Simulation summary

With PBE+D3(BJ), we obtain for a neutral I vacancy in SbI3 [P-31m] (24-atom cell) an average outward relaxation of the first-neighbor shell around the defect of -0.219 Å and a largest displacement magnitude among host-lattice atoms of 0.310 Å.
Calculations on the (010) surface of Hf3SiO8 [Cmmm] (9.9 Å film) with PBE yield an electron affinity (EA) of 4.9 eV.
Calculations on a (0001) slab of hexagonal gadolinium(III) chloride (4.0 Å slab) with PBEsol yield a maximum local spin moment of 6.781 μ_B.
Calculations on rhombohedral InAg3O2 [R-3m] with PBE yield a D(E) averaged from about 0.4 eV below to about 0.4 eV above E_F of 0.103 states/eV per atom.
Calculations on monoclinic ordered Si0.5Ge0.5 [C2/m] with PBE yield a closest contact distance among atoms other than hydrogen of 2.368 Å.
Calculations on the Vac_O[0] defect (4-fold site) in monoclinic MgTiO3 (magnesium metatitanate) [C2/m] (supercell of 30 atoms) with HSE06 yield a computed largest eigenvalue gap in the neighborhood of the Fermi level of 3.023 eV and a computed electronic gap between occupied and empty levels of 1.618 eV. In experiments on undoped MgTiO3 (R-3), the band gap is 3.7 eV (298 K).
Calculations on a nanosheet of tetragonal LuOBiS2 [P4/nmm] (2 monolayers) with PBE+D4 yield a hole conductivity effective mass (directional harmonic mean) of 0.088 m_e.
Calculations on the (11-20) surface of KTiSe2 [R3m] (3.7 Å film) with PBE yield an E_vac − E_VBM of 3.5 eV.
Calculations on hexagonal GaBNAs [P-6m2] with PBE+D3(BJ) yield a cell length a of 3.292 Å, a lattice constant c of 6.723 Å, a ρ_calc of 4.460 g/cc, a mean nearest-neighbour distance of 1.901 Å and a mean bond length at the Ga site for 3-fold coordination of 1.901 Å.
Calculations on a (100) slab of rutile chromium dioxide [P42/mnm] (4.4 Å slab) with vdW-DF-cx yield a D(E) averaged from about 0.2 eV below to about 0.2 eV above E_F of 0.356 states/eV per atom, a spin polarization near E_F of 100 % and a maximum local spin moment of 2.039 μ_B.
Calculations on ScInN2 [Cm] with PBEsol yield an average volume per atom of 12 A^3/atom.
Calculations on the Vac_Bi[0] defect in rhombohedral Ga2SbBi [R3m] (supercell of 28 atoms) with LDA yield a D(E) averaged from about 0.4 eV below to about 0.4 eV above E_F of 0.233 states/eV per atom.
With BLYP, we obtain for the Hf_Zr defect in hexagonal Zr3Ti2Si3 [P63/mcm] (1-in-12 replacement) (remark: doubtful: it includes the strain energy of another functional's geometry) a substitutional energy of 0.1 eV.
With MACE-MPA-0 (machine-learned potential), we obtain for rhombohedral CuInSn2O6 [R3] an arithmetic mean of the Voigt and Reuss shear moduli of 45.86 GPa, an E_VRH of 121.2 GPa, a stiffness matrix element C11 of 236.8 GPa, a stiffness matrix element C12 of 122.6 GPa, a stiffness matrix element C13 of 65.77 GPa and a stiffness matrix element C33 of 122.0 GPa.
With PBEsol, we obtain for a (110) slab of rutile titania (6.5 Å slab) a surface energy per unit area of 0.4 J/m^2. Measurements on TiO2 (rutile, P42/mnm) find a mean surface energy of 2.2 J/m² (calorimetry).
Calculations on the Vac_S[0] defect in thenardite (anhydrous sodium sulfate) [Fddd] (supercell of 28 atoms) with PBE yield a computed largest eigenvalue gap in the neighborhood of the Fermi level of 2.048 eV and a computed electronic gap between occupied and empty levels of 1.904 eV.
Calculations on a (010) slab of orthorhombic NiCuAl [Imm2] (9.8 Å slab) with PBE yield a D(E) averaged from about 0.2 eV below to about 0.2 eV above E_F of 0.520 states/eV per atom.
Calculations on L10 NiFe with PBE yield an average volume per atom of 11 A^3/atom. As measured, NiFe (P4/mmm) has a volume of 11.49 Å³/atom (diffraction).
With SevenNet-0+D3(BJ) (machine-learned potential), we obtain for monoclinic BiSbTe3 [P2/m] an arithmetic mean of the Voigt and Reuss shear moduli of 13.22 GPa, an E_VRH of 35.98 GPa and a Poisson's ratio ν_H in the Hill approximation of 0.361.
With MS2, we obtain for the P_N defect (next to 3 Hf and 3 Ti) in trigonal Ti2HfCN2 [P3m1] (x_P = 12.5%) a D(E) averaged from about 0.4 eV below to about 0.4 eV above E_F of 0.331 states/eV per atom.
With r2SCAN, we obtain for a neutral Hf vacancy in HfTa2NbC4 [C2/m] (32-atom cell) an average outward relaxation of the first-neighbor shell around the defect of 0.041 Å and a largest displacement magnitude among host-lattice atoms of 0.127 Å.
Calculations on Hf2SnGeO8 [Immm] with r2SCAN yield a cell length a of 6.245 Å, a length of lattice vector b of 6.646 Å and a lattice constant c of 6.697 Å.
Calculations on V5B2Si [Fmmm] with r2SCAN yield a cell length a of 8.135 Å, a length of lattice vector b of 8.137 Å and a lattice constant c of 10.70 Å.
Calculations on cubic HfTa3C4 [Pm-3m] with PBEsol yield a D(E) averaged from about 0.4 eV below to about 0.4 eV above E_F of 0.318 states/eV per atom.
With PBEsol, we obtain for a (110) slab of tetragonal RuIr [P4/mmm] (5.7 Å slab) a surface energy per unit area of 3.5 J/m^2.
With PET-OMat-S (machine-learned potential), we obtain for a nanosheet of WVSe4 a ΔH_f of -0.6 eV atom⁻¹.
Calculations on a (010) slab of orthorhombic HfWO4 [Cmmm] (6.9 Å slab) with r2SCAN yield a vacuum work function of 3.2 eV.
With MACE-MPA-0 (machine-learned potential), we obtain for the (11-20) surface of LiBiO3 [R-3c] (5.5 Å film) a surface energy per unit area of 0.8 J/m^2.
With PBEsol, we obtain for chlorargyrite (silver(I) chloride) an average volume per atom of 20 A^3/atom. When AgCl (Fm-3m) is measured, the volume is 21.33 Å³/atom (diffraction).
With PBE, we obtain for TiSnP2N6 [Imm2] a speed of sound (longitudinal, polycrystalline) of 7.878 km/s, a polycrystalline shear wave velocity of 3.851 km/s and a Debye temperature from elastic constants of 539.0 K.
Calculations on rhombohedral NaInF4 [R-3m] with LDA (remark: doubtful: it includes the strain energy of another functional's geometry) yield a ΔH_f of -2.8 eV atom⁻¹.
Calculations on monoclinic MoReS3Se [Pm] with PET-OMat-S (machine-learned potential) (remark: doubtful: it includes the strain energy of another functional's geometry) yield a ΔH_f of -0.5 eV atom⁻¹.